| Compound | Space group | System | expt. | Method | Remark | Result |
|---|---|---|---|---|---|---|
| TiO2-II | Pbcn, #60 | Sn_Ti, 1 of 8 replaced | TiO2 (Pbcn): band gap = 3.18 eV (powder, nanostructure, valence-loss EELS and UV-VIS diffuse reflectance) | DFT-HSE06 | - | calculated largest gap near EF 4.134 eV; calculated energy separation between the highest filled and lowest empty states 4.134 eV |
| tetragonal zircon BiVO4 | I41/amd | Pt substituting for V, 1 in 6 | - | DD-RSH-CAM | doubtful | calculated largest gap near EF 1.685 eV |
| chalcopyrite MgSiAs2 | I-42d, #122 | Pb_Mg, 1 of 10 replaced | undoped MgSiAs2 (I-42d): band gap = 1.83 eV | HISS | - | calculated largest gap near EF 0.897 eV; calculated energy separation between the highest filled and lowest empty states 0.744 eV |
| monoclinic Cd2SSe | Pm, #6 | - | - | DFT (LDA) | - | calculated largest gap near EF 0.408 eV; calculated energy separation between the highest filled and lowest empty states 0.408 eV |
| wolframite-type ScNbO4 | P2/c | Au substituting for Nb, 1 in 4 | undoped ScNbO4 (monoclinic wolframite-type, P2/c): band gap = 4.8 eV (powder, UV-vis diffuse reflectance) | r2SCAN+SOC | - | calculated largest gap near EF 2.074 eV; calculated energy separation between the highest filled and lowest empty states 2.074 eV |
| hexagonal Ga2S3 | - | Al_Ga (site 2 of 2), 1 of 12 replaced | undoped Ga2S3 (α): band gap = 3.42 eV (77 K, transmission and reflectivity) | SCAN0 | - | calculated largest gap near EF 3.954 eV; calculated energy separation between the highest filled and lowest empty states 3.954 eV |
| Ba2OsH6 | Fm-3m | neutral Ba vacancy, 36-atom cell | - | DFT-PBEsol | - | calculated largest gap near EF 1.989 eV; calculated energy separation between the highest filled and lowest empty states 0.000 eV |
| monoclinic In2Si2O7 | C2/m, #12 | - | - | DFT-HSE06 | - | calculated largest gap near EF 4.710 eV; calculated energy separation between the highest filled and lowest empty states 4.710 eV |
| rhombohedral LiSnBr3 | R3c, #161 | - | - | DD-PBE0 | - | calculated largest gap near EF 4.601 eV; calculated energy separation between the highest filled and lowest empty states 4.601 eV |
| monoclinic Ag2PdO2 | C2/m, #12 | - | - | DFT-HSE06 | - | calculated largest gap near EF 1.572 eV; calculated energy separation between the highest filled and lowest empty states 1.572 eV |
| melilite Sr2CoGe2O7 | - | Cu_Co, 1 of 4 replaced | - | DD-r2SCANH | doubtful | calculated largest gap near EF 2.847 eV |
| PtPbBi6I12 | R-3 | - | - | GW (G0W0 from r2SCAN) | - | calculated largest gap near EF 1.943 eV; calculated energy separation between the highest filled and lowest empty states 1.943 eV |